Simulation summary

Compound & Symmetry & System & observed & Functional & Remark & Result \\
\hline
tetragonal Rb$_{2}$TeF$_{4}$Br$_{2}$ & I4/mmm & - & - & r2SCAN & - & lowest zone-center optical phonon frequency (negative if imaginary) 31.07 cm⁻¹; average high-frequency dielectric constant 2.837; polarization-averaged long-wavelength refractive index 1.684; linear birefringence (e-ray index minus o-ray index) 0.486 \\
tetragonal CuNi$_{5}$ & P4/mmm & - & - & MACE-MPA-0 (machine-learned potential) & without LO-TO splitting & ω$_{max}$(Γ) 268 cm⁻¹ \\
orthorhombic Ga$_{3}$AlCo$_{4}$Y$_{2}$ & Amm2 & lattice parameters set to Y$_{2}$Rh$_{4}$AlGa$_{3}$ values & - & r2SCAN & without LO-TO splitting & ω$_{max}$(Γ) 333 cm⁻¹ \\
tetragonal AuAsO$_{4}$ & I-4 & - & - & LDA & - & directionally averaged hole effective mass (harmonic mean) 2.863 m₀ \\
TeSe3O12 & P2 & - & - & r2SCAN & - & average high-frequency dielectric constant 4.459; polarization-averaged long-wavelength refractive index 2.112 \\
monoclinic Sn$_{4}$S$_{2}$TeSe & Pm & - & - & r2SCAN+rVV10 & - & ρ 5.639 g/cm³; mean NN distance 2.709 Å; length of lattice vector a 4.659 Å; unit-cell edge length b 4.107 Å; c-axis lattice parameter 11.47 Å; angle between the a and c axes of the conventional cell 90.22 deg \\
tetragonal Zn$_{3}$S$_{2}$Te & I-4m2 & - & - & PBEsol & - & lowest zone-center optical phonon frequency (negative if imaginary) 63.25 cm⁻¹ \\
NbWRhCu & Pmm2 & - & - & PET-OMat-S (machine-learned potential) & - & lowest zone-center optical phonon frequency (negative if imaginary) 60.57 cm⁻¹ \\
hexagonal AlPdO$_{2}$ & P6$_{3}$/mmc & - & - & SevenNet-l3i5 (machine-learned potential) & - & bulk modulus 143 GPa \\
Cs2ZnGeTe4 & I-42m & on the lattice of Cs2ZnSnTe4 & - & PET-OMat-S (machine-learned potential) & - & lowest zone-center optical phonon frequency (negative if imaginary) 29.09 cm⁻¹ \\
tetragonal GaInCu$_{2}$Se$_{4}$ & I-42m & - & - & HSE06 & - & V/N 23 A^3/atom \\
tiemannite (mercury selenide) & - & - & volume 28.07 Å³/atom (diffraction) & r2SCAN+rVV10+SOC & - & V/N 29 A^3/atom \\
hexagonal SrLiSb & P6$_{3}$/mmc & - & - & PBEsol & without LO-TO splitting & ω$_{max}$(Γ) 372 cm⁻¹ \\
wurtzite cadmium selenide & P6$_{3}$mc & +3.38% shear, axes [1-100] and [0001] & - & r2SCAN & - & ΔE vs. the undeformed cell 1.323 meV per atom; shearing stress 0.434 GPa \\
tetragonal Sn$_{4}$PbSeTe$_{4}$ & I4mm & - & - & r2SCAN & - & length of lattice vector a 4.493 Å; c-axis lattice parameter 32.05 Å; ρ 6.527 g/cm³; mean NN distance 2.984 Å \\
monoclinic Al$_{3}$BNP$_{3}$ & Cm & - & - & HSE06 & - & computed E$_{g}$ (direct) 0.907 eV \\
rhombohedral AgInAu & R-3m & - & - & r2SCAN & - & lowest zone-center optical phonon frequency (negative if imaginary) 15.53 cm⁻¹ \\
TiRhGa & P63/mmc & - & - & HSE06 & - & bulk modulus 183 GPa \\
trigonal V$_{2}$SiMoC$_{4}$ & P3m1 & - & - & mBEEF & - & formation enthalpy 0.2 eV per atom \\
rhombohedral ordered Sn$_{0.25}$Ge$_{0.75}$ & R3m & +1% isotropic strain within the (0001) plane & - & SevenNet-l3i5 (machine-learned potential) & - & V/N 27 A^3/atom \\
hexagonal ordered Ge$_{0.5}$Si$_{0.5}$C & P-6m2 & at 1.5 GPa & - & GFN1-xTB (tight binding) & doubtful: it relaxed to a cell whose proportions differ from the given one's by over 8% & V/N 17 A^3/atom \\
monoclinic GaTe & C2/m & +3% uniaxial strain along [010] & unstrained GaTe (layered, C2/m): band gap 1.8 eV (0 K) & HSE06+D3(BJ) & - & computed E$_{g}$ 1.4 eV \\
monoclinic Zn$_{2}$PdNiRh$_{2}$Ca$_{4}$ & Cm & - & - & SOGGA11 & - & formation enthalpy -0.4 eV per atom \\
tetragonal SnCdK$_{2}$S$_{4}$ & I-4 & - & - & r2SCAN+D3(BJ)-ATM & - & lowest zone-center optical phonon frequency (negative if imaginary) 57.26 cm⁻¹; average high-frequency dielectric constant 4.247; polarization-averaged long-wavelength refractive index 2.061; linear birefringence (e-ray index minus o-ray index) -0.102 \\
orthorhombic Al$_{5}$GaSb$_{6}$ & Pmm2 & - & - & PBEsol & - & V/N 29 A^3/atom \\
orthorhombic dicopper tin trisulfide & Imm2 & -2% isotropic strain within the (001) plane & - & HSE06 & - & ΔE vs. the undeformed cell 4.315 meV per atom; mean in-plane normal stress in the tension-positive convention -1.706 GPa \\
SnPbSi2O8 & C2/m & - & - & PBEsol & - & computed E$_{g}$ 0.9 eV \\
Sc3HfZr2Ni6 & C2/m & - & - & r2SCAN & - & average distance from Hf to its 14 nearest neighbors 2.908 Å \\
orthorhombic Ni$_{6}$ZrHf$_{2}$Mg$_{3}$ & Immm & - & - & PET-OMat-S (machine-learned potential) & - & formation enthalpy -0.4 eV per atom \\
orthorhombic Ga$_{6}$P$_{5}$As & Pmm2 & - & - & r2SCAN & - & computed E$_{g}$ 1.7 eV \\
chalcostibite copper antimony disulfide & Pnma & -1.6% isotropic strain within the (001) plane & - & PBEsol & - & lowest zone-center optical phonon frequency (negative if imaginary) 30.07 cm⁻¹ \\
monoclinic ZnSrBaAsSb & Pm & - & - & evGW@r2SCAN & - & computed E$_{g}$ 1.0 eV \\